{"formula": "CdBr₂", "case": "nanosheet", "xc": "HSE", "theoretical smallest direct gap [eV]": 4.211}
{"formula": "Pb3ZrSn2O9", "sg": "P-3m1", "xc": "PBE0", "theoretical band gap [eV]": 4.63}
{"formula": "NbSe₂F", "sg": "Amm2", "case": "at a pressure of 4 GPa", "xc": "MACE-MPA-0 (machine-learned potential)", "volume [Å³/atom]": 25.3}
{"formula": "MnCl₂", "sg": "C2/m", "case": "biaxially strained by -2.4% in the (001) plane", "xc": "DFT-LDA", "magnetic moment [μB/atom]": 0.00}
{"formula": "PtO₂", "case": "nanosheet, biaxially strained in plane by +1.6%", "xc": "rSCAN", "energy relative to the unstrained cell [meV/atom]": 7.828, "mean in-plane stress, positive in tension [N/m]": 2.924}
{"formula": "V5CN4", "sg": "R-3m", "case": "+2% biaxial strain in the (11-20) plane, other dimensions held", "xc": "GGA-PBEsol", "theoretical band gap [eV]": 0.00}
{"formula": "ordered Hf₀.₅Zr₀.₅O₂", "sg": "P2₁", "case": "biaxially strained by +3% in the (010) plane", "xc": "MACE-MPA-0 (machine-learned potential)", "volume [Å³/atom]": 12.1}
{"formula": "HfNbN₂", "sg": "P6̄m2", "xc": "PET-OMAD-S (machine-learned potential)", "bulk modulus [GPa]": 265}
{"formula": "simple cubic Se", "sg": "Pm-3m", "case": "at 4.5 GPa", "xc": "r²SCAN", "remark": "doubtful: it includes the strain energy of another functional's geometry", "enthalpy relative to the C2/m structure [meV/atom]": 9.80}
{"formula": "Al4P2AsSb", "sg": "P-42m", "case": "-3.6% uniaxial strain along [110], other dimensions held", "xc": "MACE-MPA-0 (machine-learned potential)", "energy relative to the unstrained cell [meV/atom]": 13.57, "uniaxial stress, positive in tension [GPa]": -5.285}
{"formula": "HgGa₂Te₄", "sg": "I4̄", "xc": "HSE06@PBE", "theoretical band gap [eV]": 1.27}
{"formula": "Mn₂Te₃O₈", "sg": "C2/c", "xc": "PBE+U", "lattice constant a [Å]": 13.10, "lattice constant b [Å]": 5.504, "lattice constant c [Å]": 12.05, "β of the conventional cell [°]": 97.80, "expt.": "a = 12.896, b = 5.398, c = 11.907 Å (powder diffraction, on the paper's own axes)"}
{"formula": "inverse perovskite LiBaH₃", "xc": "GGA-PBEsol", "volume [Å³/atom]": 12.4}
{"formula": "Sr₄RuIrO₈", "sg": "C2/m", "xc": "r²SCAN", "density of states within about 0.4 eV of the Fermi level [states/eV per atom]": 0.227, "spin polarisation near the Fermi level [%]": -48.49}
{"formula": "4H-SiC", "sg": "P63mc", "xc": "LDA (VWN)", "theoretical band gap [eV]": 2.18, "expt.": "band gap = 3.3 eV (4H)"}
{"formula": "ordered Sr₀.₅Ca₀.₅ZrO₃", "sg": "P4/mmm", "xc": "PBEsol+U", "electron effective mass [m_e]": 0.49}
{"formula": "Y₂O₃", "sg": "R3m", "case": "at a pressure of 2 GPa", "xc": "SevenNet-0 (machine-learned potential)", "volume [Å³/atom]": 15.4, "expt.": "Y2O3 (Ia-3) at ambient pressure: volume = 15.07 Å³/atom (298 K, diffraction)"}
{"formula": "NaBiTi₂O₆", "sg": "P4mm", "case": "biaxially strained by +0.5% in the (001) plane", "xc": "DFT-LDA", "strain normal to the (001) plane [%]": -0.814}
{"formula": "ordered Cd₀.₅Zn₀.₅Te", "sg": "P3m1", "case": "biaxially strained by +3% in the (0001) plane", "xc": "r²SCAN", "theoretical band gap [eV]": 1.19}
{"formula": "Hg₂CdTe₃", "sg": "C2", "case": "+2.4% equibiaxial strain in (001), other strain components zero", "xc": "HSE06@PBE", "theoretical smallest direct gap [eV]": 1.295}
{"formula": "Ba₃ZrSn₂O₉", "sg": "Cmmm", "case": "biaxially strained by -0.75% in the (001) plane", "xc": "rigid-ion Morse (force field)", "energy relative to the unstrained cell [meV/atom]": 1.731, "mean in-plane stress, positive in tension [GPa]": -2.631}
{"formula": "LiI", "sg": "P6₃mc", "xc": "HSE06@PBE", "theoretical smallest direct gap [eV]": 5.248, "expt.": "LiI (P63mc): optical gap = 6.12 eV (film, exciton spectrum)"}
{"formula": "ordered In₀.₁₂₅Ga₀.₁₂₅Al₀.₇₅N", "sg": "Pm", "xc": "DFT-LDA", "electron effective mass [m_e]": 0.29}
{"formula": "InAs", "sg": "Pa3̄", "xc": "RPBE", "bulk modulus [GPa]": 44, "expt.": "InAs (phase not stated): bulk modulus = 57.9 GPa (293 K, from single-crystal elastic constants)"}